DFT results

* Tl5SbO5 in Cmc21: Boltzmann equation in r2SCAN share of the lattice thermal conductivity that is tunnelling between modes at 300 K by the Boltzmann equation in r2SCAN 56.39 %, mean width of the phonons, as a share of their frequency, in r2SCAN at 300 K 6.4 %
* Ag2GeS3 in P21/c: r²SCAN net magnetic moment 0.0 μB/atom
* Ga2AlAs3(100) slab in I-4m2, #119: r²SCAN surface energy 0.8 J/m2
* Ti2NbBi(110) slab in P4_2/mmc, #131: r²SCAN surface energy 1.5 J/m2
* LiZn2InS4 in I-42m, (001) surface: r2SCAN+rVV10 surface energy 0.9 J/m2
* La4Ti3O12 in R-3, #148: HSE06 theoretical band gap 4.7 eV; vs measured: band gap = 3.95 eV (powder, diffuse reflectance onset)
* BaSrZnP2 in Cmc2_1, #36, temperature: 900, bands: hse06, doping: 19: r2SCAN's bands fitted to HSE06's (with spin-orbit coupling) band gap of the bands used, in HSE06 with spin-orbit coupling, negative for an overlap 1.28 eV
* Ca3MoO6 in R-3: HSE06 electronic permittivity 3.71, lowest optical vibration at Γ 112 cm⁻¹, highest vibration at Γ, with the longitudinal shift 801 cm⁻¹